Calculated properties

r2SCAN+D3(BJ) predicts that PbSi2C3 [P3m1] has a volume of 12.8 Å³ per atom.
SevenNet-l3i5 (machine-learned potential) predicts that NaO3Cl [P21/m] (remark: doubtful: it relaxed to a cell whose proportions differ from the given one's by over 8%) has a volume of 15.0 Å³ per atom. In experiments on NaO3Cl (P21/c), the volume is 14.67 Å³/atom (diffraction).